DFT results

As measured, HgTe (F-43m) has a density of 8.17 g/cm³. wurtzite HgTe (P63mc) was studied in DFT (PBE), where its a equals 4.701 Å, its length of lattice vector c equals 7.718 Å, its density equals 7.379 g/cm3, its mean NN distance equals 2.882 Å, its minimum first-shell coordination distance d$_{min}$ of Hg equals 2.882 Å and its longest center-to-vertex distance in the Hg coordination polyhedron equals 2.890 Å. Within MACE-MPA-0 (machine-learned potential), BiRuSc$_{2}$O$_{6}$ (R3, no. 146) is found to have an elastic tensor component C$_{44}$ of 47.00 GPa, a ν (Hill average) of 0.362, a speed of sound (longitudinal, polycrystalline) of 5.496 km s⁻¹, a speed of sound (shear waves, polycrystal) of 2.558 km s⁻¹ and a Debye characteristic temperature from elastic data of 366.2 K. Within DFT (PBE), ordered Ge$_{2.5}$Si$_{0.5}$N$_{4}$ (I$\bar{4}$, no. 82) (+2.25% shear strain between [100] and [001]) is found to have a frequency of the lowest Γ-point optical mode (negative values denote imaginary frequencies) of 152.8 cm⁻¹, an orientationally averaged electronic relative permittivity ε$_{r}$,∞ of 5.678 and a polarization-averaged long-wavelength refractive index of 2.383. Within r2SCAN+rVV10, ReVS₃Se (P3m1) is found to have a DOS near E$_{F}$ (about ±0.4 eV) of 0.523 states/eV per atom, a degree of spin polarisation around E$_{F}$ of 0.31 % and a maximum atom-resolved spin moment of 0.710 μB. Within BLYP, AuInSeTe (R3m) is found to have a DOS near E$_{F}$ (about ±0.2 eV) of 0.186 states/eV per atom and an average Fermi velocity of 2.865 10⁵ m/s. ordered Cd$_{0.5}$Zn$_{0.5}$S (P3m1, no. 156) was studied in DFT (PBEsol), where its average volume per atom equals 21.8 Å³ per atom. TaNbCo6 (P4/mmm) (+4.5% uniaxial strain along [001]) was studied in SevenNet-0 (machine-learned potential), where its average volume per atom equals 12.2 Å³ per atom. Au6CdZrSe6 (R3) (+1.5% biaxial strain in the (0001) plane) was studied in GLLB-SC, where its calculated smallest valence-to-conduction band gap at the same k-point equals 1.413 eV. In experiments on unstrained ZnSe (zinc blende, F-43m), the highest zone-centre phonon is 205 cm⁻¹ (powder, 300 K, Raman scattering). zinc-blende ZnSe (F-43m) (-1% biaxial strain in the (001) plane) was studied in DFT (PBEsol) (remark: without LO-TO splitting), where its ω$_{max}$(Γ) equals 213 cm⁻¹. ZnCd$_{6}$S$_{7}$ (I$\bar{4}$m2, no. 119) (-3% biaxial strain in the (110) plane) was studied in DFT-LDA, where its conduction-band effective mass equals 0.12 m_e. Experiment gives unstrained Y2O2S (P-3m1) a band gap of 4.7 eV. hexagonal yttrium oxide sulfide (+2% biaxial strain in the (11-20) plane) was studied in r2SCAN meta-GGA, where its calculated bandgap equals 3.24 eV. Within WC, CaCuO2 (P4/mmm) is found to have an elastic tensor component C$_{13}$ of 33.78 GPa, an elastic tensor component C$_{33}$ of 194.3 GPa, an elastic tensor component C$_{44}$ of 43.02 GPa, a ν (Hill average) of 0.266, a speed of sound (longitudinal, polycrystalline) of 6.982 km s⁻¹ and a speed of sound (shear waves, polycrystal) of 3.942 km s⁻¹.